Simulation summary

crystal & symmetry & system & method & result & measured \\
\hline
KC2O2N5 & P-1 & (112) surface & r²SCAN & E$_{vac}$ − E$_{VBM}$ 5.95 eV & - \\
HgBeSe2 & I-42d & temperature: 300 & GGA-PBEsol & maximum directional κ$_{lat}$ at T = 300 K from the phonon BTE with PBEsol force constants 1.93 W m-1 K-1; κ$_{l}$,avg (300 K, isotopically pure, BTE, PBEsol) 1.87 W m-1 K-1; 4ph share of the total scattering rate of heat-carrying phonons in a PBEsol phonon BTE calculation at 300 K 26.5 %; phonon mean free path at 50% cumulative lattice thermal conductivity at 300 K (BTE, PBEsol) 89.7 nm; PBEsol lattice thermal conductivity κ$_{a}$ at T = 300 K from the Peierls–Boltzmann equation 1.93 W m-1 K-1; κ$_{ph}$,b (300 K, PBEsol BTE) 1.93 W m-1 K-1 & - \\
LaKTe$_{2}$ & R-3m & - & r²SCAN+rVV10 & modulus of elasticity in shear 17 GPa; Young modulus 43 GPa & - \\
PdTmP & Pnma & - & r²SCAN+rVV10 & average volume per atom 17.1 Å³/atom & - \\
DyFe2Ge2 & #139 & - & r²SCAN & calculated density 8.40 g/cc; energy above the convex hull of competing phases -32 meV/atom; D(E$_{F}$) 0.31 per eV per atom & - \\
RuCoSe$_{4}$ & P2$_{1}$/c & - & Meep, on r²SCAN & extinction ratio of the wire-grid polariser at a wavelength of 193 nm 18.6 dB; TM transmittance of the wire-grid polarizer at 193 nm 27 % & - \\
Zr3Ta2C5 & R-3m & - & r²SCAN & resistivity ρ at 300 K 23.2 μΩ·cm & - \\
anatase-type ZrO$_{2}$ & - & - & r²SCANh & calculated band-gap energy 5.38 eV & ZrO2 (phase not stated): band gap = 5.7 eV (approximate) \\
Al2SnTe & I-42d & - & r²SCAN+rVV10 & r2SCAN-BTE κ$_{l}$ ∥ a at 300 K 19.28 W m-1 K-1; κ$_{L}$ along b at 300 K (r2SCAN, phonon BTE) 19.28 W m-1 K-1; r2SCAN BTE lattice thermal conductivity along c at 300 K 16.67 W m-1 K-1; mean free path above which phonons carry half of the heat at 300 K (Boltzmann transport, r²SCAN) 251.5 nm; isotropic average of the lattice thermal conductivity tensor at 300 K without isotopic disorder (phonon Boltzmann equation, r2SCAN meta-GGA) 19.54 W m-1 K-1; relative weight of four-phonon processes in the scattering of heat-conducting phonons at 300 K (r2SCAN Boltzmann transport) 14.4 % & - \\
V$_{2}$TiO$_{4}$ & C2/m & - & r²SCAN & total magnetic moment per atom 0.00 Bohr magnetons per atom & - \\
Cd$_{5}$Se$_{4}$S & I-4 & - & r²SCAN+rVV10 & calculated density 5.46 g/cc; energy above the convex hull of competing phases 2 meV/atom; cohesive energy 2.79 eV per atom & - \\
NASICON-type MnTi$_{4}$P$_{6}$O$_{24}$ & - & - & r²SCAN+U & K$_{0}$ 116 GPa & - \\
In$_{3}$CsO$_{5}$ & Pnma & - & r²SCAN, averaged at 300 K, over all directions & average hole effective mass 8.99 mₑ & - \\
Rh$_{3}$Sb & Pm-3m & - & r²SCAN & K$_{0}$ 227 GPa & - \\
HfGe$_{2}$ & Cmcm & - & the Boltzmann equation for a metal (on r²SCAN's electron-phonon coupling, with PBEsol's spin-orbit correction) & electron mean free path λ at 300 K (r2SCAN, with any SOC correction) 9.1 nm; phonon-limited electrical resistivity at 300 K (r2SCAN, including any spin-orbit correction) 29.25 μΩ·cm; ρ(300 K) for 8 nm × 8 nm wire (r2SCAN, SOC-corrected where applicable) 43.0 μΩ·cm; Drude relaxation time at 300 K 13.0 fs; ρ$_{max}$/ρ$_{min}$ over directions (r2SCAN, SOC-corrected where applicable) 3.19; phonon-limited resistivity at 300 K along the most conductive direction (r2SCAN, with any spin-orbit correction) 22.24 μΩ·cm & - \\
WTiNiO$_{6}$ & P4$_{2}$nm & temperature: 300, grain: 50 & HSE & fraction of the scattering of heat-carrying phonons arising from four-phonon (4ph) processes in an HSE06 Boltzmann transport calculation at 300 K 8.7 %; MFP below which phonons contribute 50% of κ$_{lat}$ at 300 K (HSE06, BTE) 36.4 nm; bulk-normalised phonon thermal conductivity κ$_{ph}$/κ$_{ph}$,bulk at grain size d = 50 nm and T = 300 K (HSE06) 59.5 % & - \\
gamma-TeO$_{2}$ & P2$_{1}$2$_{1}$2$_{1}$ & - & an optimally tuned hybrid (PBE-based, with a spin-orbit correction) & min. direct gap minus E$_{g}$ (optimally tuned hybrid DFT) 0.21 eV & - \\
wolframite-type MoMnO$_{4}$ & - & - & HSE & E$_{form}$ -2.00 eV per atom & MoMnO4 (C2/m): formation enthalpy = -284.8 kcal/mol (298 K, solution calorimetry) \\
ReCrBaO$_{6}$ & P312 & - & r²SCAN & average volume per atom 14.6 Å³/atom & - \\
Ba$_{8}$O$_{7}$ & Fm-3m & - & r²SCAN, from the Fermi surface & mean plasma energy ħω_p 2.46 eV & - \\
LaSF & P4/nmm & - & HSE & calculated smallest direct band-gap energy E$_{g}$,dir 2.39 eV; bandgap calculated with spin–orbit coupling (SOC) 2.32 eV & band gap = 2.71 eV (powder, diffuse reflectance), band gap = 2.8 eV (optical absorption edge) \\
La2ZnFeO6 & C2/m & - & r²SCAN & largest atomic magnetic moment 3.12 Bohr magnetons; μ_0M_s 0.00 T; ferromagnetic stabilization energy relative to the lowest competing magnetic order -2 meV per magnetic atom & - \\
AlBa$_{3}$As$_{3}$ & Cmce & - & r²SCAN+rVV10 & calculated density 4.86 g/cc; energy above the convex hull of competing phases -43 meV/atom; cohesive energy 4.09 eV per atom & density = 4.87 g/cm³ (orthorhombic, 200 K, from X-ray cell) \\
NbTmCa$_{2}$O$_{6}$ & Imm2 & gap: HSE06, wavelength: 193, thickness: 500 & r²SCAN with independent particles and HSE06's gap & polarization anisotropy of the absorption onset 0.14 eV; abs. coeff. (193 nm) 70.77 per μm; maximum theoretical power conversion efficiency (PCE) of a solar absorber layer 500 nm thick 0.0 %; ε$_{∞}$ (IPA) 3.84; ν$_{d}$ 32.6 & - \\
HfAg$_{4}$Te$_{4}$ & I-42m & - & r²SCAN & E$_{form}$ -0.37 eV per atom & - \\
HgMgTe$_{2}$ & P-4m2 & - & r²SCAN+rVV10 & r2SCAN-BTE κ$_{l}$ ∥ a at 300 K 1.30 W m-1 K-1; κ$_{L}$ along b at 300 K (r2SCAN, phonon BTE) 1.30 W m-1 K-1; r2SCAN BTE lattice thermal conductivity along c at 300 K 0.88 W m-1 K-1; mean free path above which phonons carry half of the heat at 300 K (Boltzmann transport, r²SCAN) 10.6 nm; isotropic average of the lattice thermal conductivity tensor at 300 K without isotopic disorder (phonon Boltzmann equation, r2SCAN meta-GGA) 1.17 W m-1 K-1; relative weight of four-phonon processes in the scattering of heat-conducting phonons at 300 K (r2SCAN Boltzmann transport) 37.7 % & - \\
ZnCd$_{2}$MgTe$_{4}$ & I-4 & - & Boltzmann equation in the hybrid HSE06 & relative weight of the Wigner coherence term in κ$_{lat}$ at 300 K (BTE with the HSE06 hybrid functional) 1.29 %; κ$_{L}$,max/κ$_{L}$,min at 300 K (HSE06, BTE) 1.05; lowest principal lattice thermal conductivity (LTC) at 300 K from an HSE06 phonon BTE calculation 5.26 W m-1 K-1; HSE06 mean relative line width of the phonon modes at 300 K from the Peierls-Boltzmann equation 1.23 %; orientation-averaged phonon thermal conductivity at 300 K calculated with the HSE06 hybrid functional 5.4 W m-1 K-1 & - \\
V$_{2}$MnK$_{2}$O$_{7}$ & P-42$_{1}$m & - & HSE06, on the structure from r²SCAN+U & electronic dielectric constant 2.89 & - \\
GaInZnTe$_{4}$ & I-4 & - & HSE & calculated smallest direct band-gap energy E$_{g}$,dir 1.84 eV & - \\
cubic TiSrO$_{3}$ & Pm-3m & - & r²SCAN & calculated density 5.11 g/cc; energy above the convex hull of competing phases -46 meV/atom; cohesive energy 6.45 eV per atom & density = 5.12 g/cm³ (tausonite, cubic perovskite) \\
V$_{3}$CaO$_{8}$ & C2/m & - & r²SCAN+U & calculated density 3.34 g/cc; energy above the convex hull of competing phases 18 meV/atom & - \\
Sn$_{3}$Te$_{4}$ & R-3m & - & r²SCAN+rVV10 & modulus of elasticity in shear 10 GPa; Young modulus 28 GPa & - \\